Computed values

[PET-MAD-S 1.6 (machine-learned potential)] CsRbO (space group F-43m): lowest q = 0 optical phonon frequency ν_opt (minus sign if imaginary) = 99.30 cm⁻¹
[AM05] Ti2GeSi (space group Amm2): electronic DOS in a window of about ±0.4 eV centered on the Fermi energy = 0.723 states/eV per atom
[DFT-PBEsol] RbF2 (space group I4/mmm) (remark: doubtful: the average over energy may be far from the value at the Fermi level itself, and can even change the other way): electronic DOS in a window of about ±0.4 eV centered on the Fermi energy = 0.845 states/eV per atom
[MS2] RbCu3TeSe (space group P3m1) (remark: doubtful: it includes the strain energy of another functional's geometry): formation energy from the elements = -0.27 eV atom⁻¹
[r²SCAN+rVV10] VFePt2 (space group P4/mmm) (remark: doubtful): electronic DOS in a window of about ±0.2 eV centered on the Fermi energy = 0.456 states/eV per atom, average Fermi velocity = 3.791 10⁵ m/s, spin polarisation of the electronic states near the Fermi level = -62.43 %, maximum spin magnetic moment on a single atom = 3.092 Bohr magnetons
[DFT-PBEsol] WTi3C4 (space group P-6m2): lowest q = 0 optical phonon frequency ν_opt (minus sign if imaginary) = -56.36 cm⁻¹
[DFT-r2SCAN] CrPt2Ni2 (space group C2/m) (remark: not the ground state): lowest q = 0 optical phonon frequency ν_opt (minus sign if imaginary) = 122.2 cm⁻¹
[rVV10] TiSn2Se6 (space group C2/m), on the lattice of ZrSn2Se6: electronic DOS in a window of about ±0.2 eV centered on the Fermi energy = 0.355 states/eV per atom
[HISS] ScRhPt2 (space group P4/mmm), -2% uniaxial deformation along [100]: electronic DOS in a window of about ±0.2 eV centered on the Fermi energy = 0.525 states/eV per atom, average Fermi velocity = 6.207 10⁵ m/s, E(ε) − E(0) = 4.400 meV/atom, uniaxial normal stress (compression negative) = -4.781 GPa
[DFT-r2SCAN] Mg3ZnTi2O8 (space group R-3m) (remark: doubtful): electron effective mass = 4.25 mₑ
[r²SCAN-L] InSi (space group Cmcm): electronic DOS in a window of about ±0.4 eV centered on the Fermi energy = 0.437 states/eV per atom
[DFT-PBEsol] K2SrGeCl6 (space group R3): calculated band-gap energy = 3.84 eV
[evGW0@r²SCAN] NaRhSe2 (space group R-3m): calculated band-gap energy = 1.32 eV
[r²SCAN+D3(BJ)] KNaYScSe4 (space group P2/m): formation energy from the elements = -1.94 eV atom⁻¹
[DFT-PBEsol] InAlTe2 (space group C2/m): lattice parameter along the a axis = 7.141 angstrom, unit-cell parameter b = 4.133 angstrom, cell parameter along the c axis = 7.790 angstrom, D_calc = 6.031 g cm⁻³, avg. NN distance r_NN = 2.931 angstrom, average bond length from Al to its 6 closest atoms = 2.837 angstrom
[rev-vdW-DF2] FeIr4Ge3 (space group P4/mmm): net magnetization = 0.40 μB/atom
[rVV10] VWS4 (space group Amm2) (remark: without LO-TO splitting): highest-frequency Γ mode without LO–TO splitting = 410 cm⁻¹
[HISS] Ta2HfSnSe8 (space group C2/m): electronic DOS in a window of about ±0.4 eV centered on the Fermi energy = 0.216 states/eV per atom
[DFT (LDA)] NiPtBi2 (space group P-3m1): volume per atom = 20.4 Å³/atom
[DFT-r2SCAN] Li2GeSe3 (space group Imm2), ε_biax = -1% in the (001) plane: E(ε) − E(0) = 0.741 meV/atom, ⟨σ_∥⟩ (tension positive) = -0.508 GPa
[DFT (LDA)] Hf2Ti2CN (space group Pm): formation energy from the elements = -1.11 eV atom⁻¹
[DFT (LDA)] CaZnVO4 (space group Imma): electronic DOS in a window of about ±0.4 eV centered on the Fermi energy = 0.300 states/eV per atom, spin polarisation of the electronic states near the Fermi level = 81.20 %, maximum spin magnetic moment on a single atom = 0.991 Bohr magnetons
[HSE12] A15 Nb3Sn (space group Pm-3n): volume per atom = 18.4 Å³/atom [observed: volume 18.64 Å³/atom (diffraction)]
[DFT-r2SCAN] In2Ga2AsP2Sb (space group P2), +2% biaxial strain in the (100) plane, other dimensions held: lowest q = 0 optical phonon frequency ν_opt (minus sign if imaginary) = 60.67 cm⁻¹